How well do first-principles methods describe alpha-ZnAl2S4?

Volume: calculated: DFT (PBE) 18.33 Å³/atom; revPBE+D3(BJ) 17.71 Å³/atom; r2SCANh 17.9 Å³/atom; hybrid DFT (HSE06) 17.97 Å³/atom; SevenNet-0 (machine-learned potential) 18.35 Å³/atom; DFT (LDA) 17.49 Å³/atom; DFT (r2SCAN) 17.95 Å³/atom; PET-OMat-S+D3(BJ) (machine-learned potential) 17.69 Å³/atom; PBEsol+D3 17.37 Å³/atom; HSE06+D3 17.34 Å³/atom; revPBE 18.74 Å³/atom; HSEsol 17.58 Å³/atom; SevenNet-0+D3(BJ) (machine-learned potential) 17.7 Å³/atom; DFT (PBEsol) 17.72 Å³/atom | expt.: 17.88 Å³/atom (diffraction)
Band gap: calculated: hybrid DFT (HSE06) 3.43 eV; r2SCANh 3.51 eV; HSE06@PBE 3.41 eV; evGW0 4.16 eV; DFT (PBE) 2.48 eV; DD-RSH-CAM with spin-orbit coupling 3.84 eV; vdW-DF-cx 2.46 eV; RPBE 2.58 eV; DFT (r2SCAN) 2.92 eV; TPSS 2.76 eV; PW91 2.49 eV; DFT (PBEsol) 2.38 eV; GW (G0W0@r2SCAN) 3.98 eV; DFT (LDA) 2.29 eV | expt.: 3.42 eV (spinel); 3.5 eV (single crystal, 300 K, optical absorption edge)
Density: calculated: DFT (r2SCAN) 3.27 g/cm³; hybrid DFT (HSE06) 3.27 g/cm³; HSEsol 3.34 g/cm³; r2SCAN+rVV10 3.3 g/cm³; DFT (PBEsol) 3.314 g/cm³; HSE06+D3 3.39 g/cm³; DFT (PBE) 3.201 g/cm³; rev-vdW-DF2 3.25 g/cm³; r2SCANh 3.28 g/cm³ | expt.: 3.3 g/cm³ (spinel, experimental density); 3.29 g/cm³ (spinel, X-ray density)
Lattice constant a: calculated: DFT (PBEsol) 9.975 Å; DFT (PBE) 10.09 Å; DFT (r2SCAN) 10.01 Å | expt.: 9.968 Å (spinel); 10.009 Å (α, spinel, single crystal)